DFT results

Formula  Symmetry  Case  experimental value  Method  Remark  Net magnetic moment [μB/atom]
tetragonal ScPt2Ni  I4/mmm  -  -  DFT (r2SCAN)  -  0.2
trigonal Ni2Au  P-3m1  -  -  AM05  -  0.4
trigonal Cs2CuNiCl6  P-3m1  on the lattice of Rb2CuNiCl6  -  DFT (LDA)  -  0.1
Mg4MnCd3S4Te4  Cm  +3% uniaxial strain along [010]  -  DFT (r2SCAN)  -  0.3
rhombohedral RbPrSe2  R-3m  at 1 GPa  -  hybrid DFT (HSE06)  -  0.5
orthorhombic CuCrO4  Cmcm  -  -  M06-SX  -  0.2
monoclinic FeO2I  C2/m  -  -  DFT (r2SCAN)  -  0.0
cubic Mn4Se3S  P-43m  on the lattice of Mg4Se3S  -  DFT (LDA)  -  2.4
α-Sr2VO4  I4/mmm  +1.5% biaxial strain in the (001) plane, other dimensions held  -  hybrid DFT (HSE06)  -  0.1
tetragonal Cu2CoGaSe4  I-42m  -  -  DFT (r2SCAN)  -  0.3
Heusler MnCo2Si  Fm-3m  +1.2% biaxial strain in the (001) plane  unstrained MnCo2Si (Heusler L2_1, Fm-3m): saturation moment per atom 1.25 μB (low temperature magnetometry)  DFT (r2SCAN)  -  1.2
orthorhombic Mn3Co2PtNi2  Fmm2  +1.2% biaxial strain in the (001) plane  -  DFT (r2SCAN)  doubtful: it relaxed to a cell whose proportions differ from the given one's by over 8%  0.0
α-MnSO4  -  -3.6% biaxial strain in the (001) plane  -  DFT (r2SCAN)  -  0.8
monoclinic Ag3CrF7  Cm  on the lattice of Ag3TiF7  -  hybrid DFT (HSE06)  -  0.2
ScFeO3  P4mm  -  -  r2SCAN0  -  0.0
NpAlGa  P6/mmm  +2.4% biaxial strain in the (0001) plane  -  DFT (PBEsol)  -  1.2
scheelite CeVO4  -  -  -  DFT (r2SCAN)  -  0.2
trigonal NaTi2Cl6  P-31m  -  -  TASK  -  0.3
monoclinic NiPt  P2/m  +2% uniaxial strain along [001]  unstrained NiPt (disordered, Fm-3m): saturation moment per atom 0.25 μB (disordered, vibrating sample magnetometer)  vdW-DF2  -  0.4
trigonal Nb2MoSe4Te2  P3m1  -  -  rVV10  -  0.1
trigonal FePtPd2  P3m1  -  -  v2-sregTM  -  0.9
LaRuMnSi2  I-4m2  -  -  hybrid DFT (HSE06)  -  0.6
orthorhombic W5Co  Cmmm  -1.5% uniaxial strain along [100]  -  DFT (r2SCAN)  -  0.4
tetragonal Mn2FeSn  P4/mmm  -  Mn2FeSn (alloy, P63/mmc): saturation moment per atom 1.045 μB (5 K, neutron powder diffraction)  rMS-RPBEl  -  2.1